Lattice constant c: calculated and measured

### PdNiF6 (R-3)
| source | value | notes |
|---|---|---|
| DFT-HSE06 | 13.49 Å | calculated |
| DFT-r2SCAN | 13.5 Å | calculated |
| measured | 13.7 Å | LiSbF6 type |

### YAH (YAlO3)
| source | value | notes |
|---|---|---|
| DFT-r2SCAN | 11.38 Å | calculated |
| DFT-HSE06 | 11.33 Å | calculated |
| DFT (LDA) | 11.23 Å | calculated |
| DFT-PBEsol | 11.36 Å | calculated |
| DFT-PBE | 11.47 Å | calculated |
| measured | 10.52 Å | (1,0)-type |

### C8H32N4O16P4 (I-4)
| source | value | notes |
|---|---|---|
| r2SCAN+D3(BJ) | 10.02 Å | calculated |
| measured | 10.071 Å | diffraction structure refinement |

### CdNdPd (P-62m)
| source | value | notes |
|---|---|---|
| DFT-PBEsol | 4.062 Å | calculated |
| measured | 4.013 Å | powder X-ray diffraction |

### LiBiF6 (R-3)
| source | value | notes |
|---|---|---|
| DFT-PBE | 14.19 Å | calculated |
| DFT-PBEsol | 14.05 Å | calculated |
| measured | 13.99 Å | powder XRD |

### Ca2NF (I41/amd)
| source | value | notes |
|---|---|---|
| DFT-r2SCAN | 10.28 Å | calculated |
| measured | 10.516 Å | single crystal, single-crystal diffraction |

### EuCu4Al8 (I4/mmm)
| source | value | notes |
|---|---|---|
| PBE+U | 5.2 Å | calculated |
| measured | 5.105 Å | ThMn12 type |

### BaMg2Sb2 (P-3m1)
| source | value | notes |
|---|---|---|
| DFT-PBE | 8.213 Å | calculated |
| DFT-PBEsol | 8.058 Å | calculated |
| DFT-r2SCAN | 8.192 Å | calculated |
| measured | 8.129 Å | polycrystal, powder X-ray diffraction |

### ThCr2Si2-type ErFe2Ge2 (I4/mmm)
| source | value | notes |
|---|---|---|
| DFT-PBEsol | 10.07 Å | calculated |
| measured | 10.414 Å | ThCr2Si2 type, powder, X-ray diffraction |
| measured | 10.417 Å | diffraction |

### TbInO3 (P63cm)
| source | value | notes |
|---|---|---|
| PBE0 | 12.26 Å | calculated |
| DFT-PBE | 12.37 Å | calculated |
| DFT-PBEsol | 12.23 Å | calculated |
| DFT-r2SCAN | 12.28 Å | calculated |
| DFT (LDA) | 12.13 Å | calculated |
| measured | 12.307 Å | 273 K, diffraction |

### GaF3 (R-3c)
| source | value | notes |
|---|---|---|
| DFT (LDA) | 12.99 Å | calculated |
| vdW-DF3-opt2 | 13.24 Å | calculated |
| DFT-HSE06 | 13.09 Å | calculated |
| DFT-PBE | 13.29 Å | calculated |
| PBE0 | 13.09 Å | calculated |
| measured | 12.99 Å | 293 K, diffraction |

### SrB2S4 (R-3)
| source | value | notes |
|---|---|---|
| DFT-r2SCAN | 21.78 Å | calculated |
| DFT-HSE06 | 22.2 Å | calculated |
| DFT-PBEsol | 21.45 Å | calculated |
| measured | 21.542 Å | diffraction |